We ran DFT-r2SCAN on TiNb2N3 (space group P-6m2) and found that its volume is 10.5 Å³/atom. When Re substituting for W in WO3 (space group Pm-3m) (1 in 8) is calculated with DFT (LDA) (remark: doubtful: it includes the strain energy of another functional's geometry), the substitution energy is 1.46 eV. We ran MGGAC on a (110) film of YAuCuIn (about 10 Å thick, with Ag for the outermost Au) and found that its density of states within about 0.2 eV of the Fermi level is 0.562 states/eV per atom. We ran DFT-HSE06 on a Ga-for-Ni substitution (Ga_Ni) in NiSi (nickel monosilicide) (space group Pmmn) (1 in 16) and found that its substitution energy is 3.32 eV. When a MgCd2Hg2Te5(11-20) slab (space group R3m) (6.9 Å film) is calculated with r2SCAN+D4, the electron affinity is 3.82 eV. We ran DFT-r2SCAN on La3Mo2WN6 (space group C2/m) and found that its density is 8.412 g/cm³, its mean distance to the nearest neighbour is 2.173 Å, its lattice constant a is 9.091 Å, its lattice constant b is 5.713 Å, its lattice constant c is 6.717 Å and its β of the conventional cell is 97.21 °. We ran DFT (LDA) on Ti3Br2Cl4 (space group P1) (remark: doubtful: it includes the strain energy of another functional's geometry) and found that its formation energy is -1.82 eV/atom. When Ni2CuAl (space group Pmmm) is calculated with PBEsol+DMFT, the largest lasting moment of a d shell in the paramagnet is 0.033 μB, the largest instantaneous moment of a d shell is 0.958 μB and the mass enhancement of the quasiparticles is 1.254. When a neutral Y vacancy (V_Y) in BaY3Ru (space group P63/mmc) (30-atom cell) is calculated with DFT-r2SCAN, the mean outward shift of the defect site's first shell of neighbours is -0.093 Å and the largest shift of a host atom is 0.222 Å. We ran DFT-r2SCAN on an In2Ga3P4As(100) slab (space group Imm2) (8.0 Å film) and found that its ionization energy is 5.34 eV. We ran r2SCAN+D3(BJ)+SOC on As substituting for S in Hg5S2Te3 (space group I-4m2) (1 in 10) (remark: doubtful: it includes the strain energy of another functional's geometry) and found that its substitution energy is 0.99 eV. We ran rev-vdW-DF2 on Mg2HfPt3 (space group P-3m1) (remark: doubtful: it includes the strain energy of another functional's geometry) and found that its formation energy is -0.95 eV/atom. We ran DFT-r2SCAN on a hexagonal titanium diboride(10-11) slab (10.1 Å film) and found that its surface energy is 3.26 J/m2. When a Pt-for-Pd substitution (Pt_Pd) in MnPdO4 (space group P21/c) (1 in 6) is calculated with DFT-r2SCAN, the lattice constant a is 5.434 Å, the lattice constant b is 4.369 Å, the lattice constant c is 5.416 Å, the mean distance from the doped site to its 6 nearest neighbours is 1.980 Å and the change in volume per atom is 0.295 %. We ran DFT-HSE06 on the (100) surface of SrMgPd (space group Pnma) (7.5 Å film) (remark: doubtful: it includes the strain energy of another functional's geometry) and found that its surface energy is 0.78 J/m2. We ran DFT-r2SCAN on a neutral Zn-on-Sn antisite defect (Zn_Sn) (site 3 of 3) in Sr2Cu3ZnSn4 (space group P-4m2) (30-atom cell) and found that its density of states within about 0.4 eV of the Fermi level is 0.365 states/eV per atom. Experiment gives ZrN (Fm-3m) a volume of 11.99 Å³/atom (diffraction). We ran DFT-PBEsol on rock-salt ZrN (space group Fm-3m) and found that its volume is 11.8 Å³/atom. When an InSn3Bi(100) slab (space group P21/m) (7.7 Å film) is calculated with DFT-r2SCAN (remark: doubtful: it includes the strain energy of another functional's geometry), the surface energy is 0.29 J/m2. We ran DFT (LDA) on BaMg2PNO8 (space group P3) (remark: doubtful) and found that its hole mass (harmonic mean over directions) is 1.832 m_e. We ran DFT-r2SCAN on Fe substituting for V in VW3Cr4 (space group P4/mmm) (1 in 4) (remark: doubtful: the cells may be in different spin or electronic states, so their differences needn't come from the stated change) and found that its substitution energy is 0.92 eV. When a Pb-for-Sc substitution (Pb_Sc) (site 2 of 2) in YSc4In2N7 (space group C2/m) (1 in 8) is calculated with DFT-r2SCAN, the net spin moment of the cell is 1 μB and the largest spin moment on one atom is 0.187 μB. We ran r2SCAN+rVV10 on a Cr-for-Ge substitution (Cr_Ge) in thortveitite-type scandium pyrogermanate (1 in 6) and found that its net spin moment of the cell is 2 μB and its largest spin moment on one atom is 1.624 μB. When Mo substituting for Ge in half-Heusler TiPtGe (space group F-43m) (1 in 8) is calculated with optB88-vdW, the net spin moment of the cell is 2 μB and the largest spin moment on one atom is 0.989 μB. When a neutral La-on-Ga antisite defect (La_Ga) (9-fold site) in LaPt6Ga4 (space group P-6m2) (33-atom cell) is calculated with DFT-HSE06, the density of states within about 0.4 eV of the Fermi level is 0.297 states/eV per atom. We ran DFT-PBEsol on a (010) slab of Y6C2NTe3 (about 11 Å thick ({11-20} on the underlying hexagonal axes), with S for the outermost Te) and found that its computed band gap is 0.00 eV. We ran DFT-PBEsol on Rb2CuTaSe4 (space group Fddd) and found that its computed band gap is 1.95 eV. We ran MS-PBEl on a Sn-for-Mg substitution (Sn_Mg) in MgZrRuRh (space group P4mm) (1 in 8) and found that its density of states within about 0.4 eV of the Fermi level is 0.408 states/eV per atom. When a neutral S-on-Se antisite defect (S_Se) (site 5 of 5) in Hf5S3Se5Te2 (space group P3m1) (45-atom cell, from the pure elements) is calculated with HSE06+D3(BJ) (remark: doubtful: it includes the strain energy of another functional's geometry), the formation energy is -0.44 eV. We ran DFT-HSE06 on Rh2Sb (space group Pnma) and found that its computed band gap is 0.00 eV. We ran SevenNet-0 (machine-learned potential) on a neutral Sn vacancy (V_Sn) in Nb2CuSn (space group P4/mmm) (32-atom cell, from the pure elements) and found that its formation energy is 3.44 eV. We ran SG4 on a Lu-for-La substitution (Lu_La) in LaCN2F (space group Cmcm) (1 in 6) and found that its substitution energy is 0.75 eV. We ran DFT-PBEsol on Ta2MoWSi2C6 (space group Cm) and found that its bulk modulus is 221 GPa.